Calculated properties

Crystal	Symmetry	Case	Functional	Remark	Result	experiment
copper tin aluminum oxide CuSnAl4O8	C2/m, #12	-	SevenNet-l3i5 (machine-learned potential)	-	softest optical mode frequency at q = 0 (negative if unstable) 24.03 cm⁻¹	-
Ge2 Pb3 S5	R-3m, #166	-	PET-OMat-S (machine-learned potential)	-	softest optical mode frequency at q = 0 (negative if unstable) -89.38 cm⁻¹	-
Al4 S1 Se2 Te1	P3m1, #156	-	PBE+D3(BJ)	-	softest optical mode frequency at q = 0 (negative if unstable) 21.79 cm⁻¹; average electronic part of the relative permittivity 7.114; long-wavelength refractive index n_∞ averaged over polarisation directions 2.667	-
wurtzite AlN	P63mc, #186	cell parameters taken from GaN	DFT-PBE	-	softest optical mode frequency at q = 0 (negative if unstable) 234.3 cm⁻¹; average electronic part of the relative permittivity 4.795; long-wavelength refractive index n_∞ averaged over polarisation directions 2.190; birefringence n_∥ − n_⊥ relative to the optic axis 0.059	unstrained AlN (P63mc): electronic permittivity 4.6; unstrained AlN (wurtzite, P63mc): refractive index 2.15 (300 K, infrared)
Ge1 S1 Se3 Sn1	-	isolated sheet	DFT-r2SCAN	-	softest optical mode frequency at q = 0 (negative if unstable) 76.94 cm⁻¹	-
mercury beryllium sulfide HgBeS2	P3m1, #156	-	DFT (LDA)	doubtful	softest optical mode frequency at q = 0 (negative if unstable) 38.12 cm⁻¹	-
barium calcium lead oxide BaCa2PbO	P4/mmm, #123	-	DFT-PBE	-	softest optical mode frequency at q = 0 (negative if unstable) 42.77 cm⁻¹	-
Al5 B1 P6	Cm, #8	-	GFN1-xTB (tight binding)	-	softest optical mode frequency at q = 0 (negative if unstable) 85.64 cm⁻¹	-
As2 Li5 N1 Ti1	P4/mmm, #123	-	DFT-PBEsol	-	softest optical mode frequency at q = 0 (negative if unstable) 86.20 cm⁻¹	-
H1 Li1 O6 V2	R3, #146	cell parameters taken from LiHNb2O6	DFT-PBE	-	softest optical mode frequency at q = 0 (negative if unstable) -1507 cm⁻¹	-
Ge5 Si1	Imm2, #44	-	DFT (LDA)	-	softest optical mode frequency at q = 0 (negative if unstable) 82.32 cm⁻¹	-
Cd1 Hg1 Se1 Te1	R3m, #160	(0001) plane strained biaxially by +3%, remaining dimensions unchanged	DFT-PBE	-	softest optical mode frequency at q = 0 (negative if unstable) 26.13 cm⁻¹	-
lead iron tin oxide PbFe2SnO6	P4/mmm, #123	-	SevenNet-0 (machine-learned potential)	-	softest optical mode frequency at q = 0 (negative if unstable) -172.8 cm⁻¹	-
PbSi11	P3m1	-	DFT-PBEsol	-	softest optical mode frequency at q = 0 (negative if unstable) 35.91 cm⁻¹	-
HgZnSe2	P3m1	-1% uniaxial strain along [0001]	SevenNet-l3i5 (machine-learned potential)	-	softest optical mode frequency at q = 0 (negative if unstable) 33.34 cm⁻¹	-
Cd1 S1 Se1 Sn1	-	isolated sheet, in-plane ε_xx = ε_yy = -1.6%	DFT (LDA)	-	softest optical mode frequency at q = 0 (negative if unstable) 52.14 cm⁻¹	-
Sc2Te3	-	sheet, +2% uniaxial strain along a shortest lattice vector	DFT-r2SCAN	-	softest optical mode frequency at q = 0 (negative if unstable) 44.58 cm⁻¹	-
As1 In3 N1 P1	Imm2, #44	-	DFT-r2SCAN	-	softest optical mode frequency at q = 0 (negative if unstable) 50.31 cm⁻¹	-
CuAu-ordered GaAlN2	-	applied [110]–[001] shear of +3%	DFT-PBEsol	-	softest optical mode frequency at q = 0 (negative if unstable) 251.2 cm⁻¹; average electronic part of the relative permittivity 5.196	Al0.5Ga0.5N (alloy, P63mc): electronic permittivity 4.4 (film, in the basal plane, infrared ellipsometry)
BN	F-43m	-2.4% uniaxial strain along [110]	non-SCC DFTB (tight binding)	-	softest optical mode frequency at q = 0 (negative if unstable) 858.0 cm⁻¹	-
intermetallic CaPd5	P6/mmm, #191	cell parameters taken from SrPd5	DFT (LDA)	-	softest optical mode frequency at q = 0 (negative if unstable) 58.53 cm⁻¹	-
intermetallic FeCoPtNi	Pm, #6	-	EAM (force field)	-	softest optical mode frequency at q = 0 (negative if unstable) 51.65 cm⁻¹	-
CuAlO2	P4mm	-	MACE-MPA-0 (machine-learned potential)	-	softest optical mode frequency at q = 0 (negative if unstable) -262.7 cm⁻¹	-
ZrS2	-	sheet, on the lattice of SnS2	CHGNet 0.3.0 (machine-learned potential)	-	softest optical mode frequency at q = 0 (negative if unstable) 176.6 cm⁻¹	-